Simulation summary

compound & symmetry & method & atomic volume [Å3/atom] & experiment \\
\hline
ordered NiGe$_{0.5}$Si$_{0.5}$ & #4 & MACE-MPA-0 (machine-learned potential) & 12.1 & - \\
AgAl & #123 & MACE-MPA-0 (machine-learned potential) & 16.8 & AgAl (R-3m): volume = 17.18 Å³/atom (diffraction) \\
ordered PbTe$_{0.25}$S$_{0.75}$ & #221 & PET-MAD-S 1.6 (machine-learned potential) & 29.0 & - \\
Pb2ZrNbO6 & P4/m & DFT-PBEsol & 13.5 & - \\
AgHfRbTe$_3$ & #11 & PET-MAD-S 1.6 (machine-learned potential) & 32.9 & volume = 31.51 Å³/atom (diffraction) \\
alpha-AlNaO$_2$ & - & DFT-PBEsol & 9.5 & - \\
PbZrO3 & P4mm & DFT (r2SCAN) & 14.6 & PbZrO3 (Pbam): volume = 14.27 Å³/atom (100 K, diffraction) \\
Al$_2$GaInO$_6$ & #8 & SevenNet-l3i5 (machine-learned potential) & 11.2 & - \\
VMoC & I-4m2 & DFT-PBEsol & 11.6 & - \\
S$_2$Ti & #194 & DFT (LDA) & 17.6 & S2Ti (C2/m): volume = 39.12 Å³/atom (diffraction) \\
zinc blende Si$_{0.5}$Ge$_{0.5}$ & #216 & DFT (r2SCAN) & 21.5 & - \\
F$_2$Pb & #225 & DFT-PBEsol & 17.1 & volume = 17.46 Å³/atom (diffraction) \\